According to HSE06 hybrid DFT, trigonal Hg<sub>2</sub>Zn<sub>4</sub>S<sub>3</sub>Se<sub>3</sub> (P3m1, No. 156) (+1% uniaxial strain along [0001]) has a lowest optical phonon at the zone centre (negative if imaginary) of 23.83 cm⁻¹. At the r²SCAN+D3(BJ) level, trigonal HfVInC (P-3m1, No. 164) shows a calculated band gap of 0.00 eV. At the HSE06 hybrid DFT level, orthorhombic Ca<sub>2</sub>AgAu (Amm2, No. 38) (remark: doubtful: it includes the strain energy of another functional's geometry) shows a formation energy of -0.52 eV/atom. According to GGA-PBEsol, cubic Ni<sub>3</sub>PtSi<sub>8</sub> (Pm-3m, No. 221) has a bulk modulus of 156 GPa. According to rVV10, cubic K<sub>2</sub>YO<sub>6</sub>I (Fm-3m, No. 225) (+1% biaxial strain in the (001) plane) has a volume of 14.6 Å³/atom. At the HSE06 hybrid DFT level, hexagonal WRh<sub>3</sub> (P6<sub>3</sub>/mmc, No. 194) shows a density of states within about 0.2 eV of the Fermi level of 0.602 states/eV per atom. According to r2SCAN meta-GGA, Heusler HfPd<sub>2</sub>Sn (+0.8% biaxial strain in the (001) plane) has a lowest optical phonon at the zone centre (negative if imaginary) of 89.36 cm⁻¹. According to DFT-LDA, rhombohedral SrPb<sub>3</sub>S<sub>4</sub> (R-3m, No. 166) has a volume of 25.6 Å³/atom. According to GGA-PBEsol, tetragonal Y<sub>3</sub>Ir<sub>2</sub>Pd (P4/mmm, No. 123) (remark: doubtful) has a density of states within about 0.2 eV of the Fermi level of 0.478 states/eV per atom. According to HSE06 hybrid DFT, orthorhombic TiNbGaAl (Pmmm, No. 47) (-1% biaxial strain in the (100) plane) has a calculated band gap of 0.00 eV. At the r²SCAN+D3(BJ) level, monoclinic BiPTe<sub>2</sub>S (P2/m, No. 10) (remark: doubtful: the gap is so narrow that the bands may be inverted) shows a mean electron effective mass of 0.11 m_e. At the GGA-PBEsol level, Sc2Mn3Fe (R-3m) shows a lowest optical phonon at the zone centre (negative if imaginary) of 140.4 cm⁻¹. According to GGA-PBEsol, monoclinic Li<sub>3</sub>Tl<sub>2</sub>Br<sub>5</sub> (C2/m, No. 12) (+0.5% biaxial strain in the (001) plane) has a volume of 26.8 Å³/atom. According to HSE06 hybrid DFT, monoclinic Ni<sub>2</sub>Pt<sub>2</sub>Al (C2/m, No. 12) has a volume of 13.0 Å³/atom. According to DFT-LDA, tetragonal Au<sub>2</sub>AgIn (I4/mmm, No. 139) has a calculated band gap of 0.00 eV. According to MACE-MPA-0 (machine-learned potential), NaScCu2Cl6 (R-3) has a volume of 24.6 Å³/atom. At the r²SCAN+rVV10 level, β-niobium monohydride shows a formation energy of -0.28 eV/atom. According to r2SCAN meta-GGA, trigonal CdZn<sub>4</sub>Te<sub>5</sub> (P3m1, No. 156) (-2% biaxial strain in the (0001) plane) (remark: without LO-TO splitting) has a highest zone-center phonon frequency of 205 cm-1. At the GGA-PBEsol level, scheelite-type lutetium orthovanadate shows a bulk modulus of 162 GPa. In the lab, LuVO4 (I41/amd) shows a bulk modulus of 147 GPa (powder, high-pressure X-ray diffraction in methanol-ethanol). According to GGA-PBEsol, monoclinic Ge<sub>2</sub>BiGaTe<sub>5</sub> (Cm, No. 8) (remark: doubtful: differences from other cells or methods may come from unequal k-meshes, smearings or other settings; without LO-TO splitting) has a highest zone-center phonon frequency of 192 cm-1. According to r²SCAN0, orthorhombic HfPbGe<sub>2</sub>O<sub>8</sub> (Cmmm, No. 65) (on the lattice of HfSnGe2O8) has a calculated band gap of 4.08 eV. At the r2SCAN meta-GGA level, MgAu2Sn (P4/mmm) (remark: doubtful) shows a mean Fermi velocity of 11.98 10⁵ m/s, a Drude plasma energy (mean over directions) of 8.798 eV, a Drude plasma energy (along c) of 9.839 eV and a resistivity times mean free path, ρλ (along c) of 7.304 10⁻¹⁶ Ω m². At the PBEsol+SOC level, orthorhombic Li<sub>3</sub>Cl<sub>2</sub>At (Imm2, No. 44) (remark: doubtful: it includes the strain energy of another functional's geometry) shows a formation energy of -1.51 eV/atom. At the LDA (VWN) level, orthorhombic TaVNi<sub>6</sub> (Cmmm, No. 65) (+3% uniaxial strain along [100]) shows a density of states within about 0.2 eV of the Fermi level of 0.568 states/eV per atom.